When Mg4CdZnO6 (P2/m) is calculated with GGA-PBEsol, the m_h* (harmonic average over directions) is 1.082 mₑ, the polycrystalline shear modulus in the Voigt-Reuss-Hill approximation is 86.11 GPa, the E_VRH is 218.9 GPa, the Poisson's ratio (Voigt–Reuss–Hill average) is 0.271 and the isotropic aggregate V_P is 7.332 km/s.

We ran r²SCAN on AgCuAl₂ (Pmm2, #25) (ε_[001] = +1.5%, uniaxial) and found that its a-axis lattice constant is 2.847 Å, its unit cell dimension b is 4.203 Å, its c-axis lattice parameter is 4.993 Å, its crystal density is 6.263 g/cm^3, its mean nearest-neighbour distance is 2.659 Å and its shortest bond length from Ag to its first coordination sphere is 2.701 Å.

We ran GGA-PBE on sphalerite (ZnS) (ε_[001] = -1.6%, uniaxial) (remark: without LO-TO splitting) and found that its highest-frequency Γ mode without LO–TO splitting is 264 1/cm. Experiment gives unstrained ZnS (F-43m) a highest zone-centre phonon of 277.5 cm⁻¹ (16 K, Raman scattering).

When Hf₃Mn₂AlC₅ (P6₃/mmc, #194) is calculated with GGA-PBE, the V/N is 11 Å³ per atom.

When GaSb₃STe₅ (R3m, #160) is calculated with LDA, the formation enthalpy is -0.2 eV/atom.

When Ni₄TiSiO₈ (F4̄3m, #216) (ε_[001] = -0.8%, uniaxial) is calculated with GGA-PBEsol, the crystal density is 5.402 g/cm^3, the mean nearest-neighbour distance is 1.820 Å, the shortest bond length from O to its first coordination sphere is 1.672 Å, the longest O bond length in the first coordination shell is 2.002 Å and the average Poisson strain is 0.276 %.

When Pb₃SnO₄ (Pm, #6) ((001) in-plane biaxial strain of -2%) is calculated with HSE06@PBE, the calculated direct gap E_g,dir is 2.498 eV.

We ran GGA-PBEsol on In2SbAs (R3m) and found that its calculated band gap E_g is 0.0 eV. As measured, InAs0.50Sb0.50 (alloy, zinc blende, F-43m) has a band gap of 0.11 eV (film, 5 K, magneto-infrared transmission).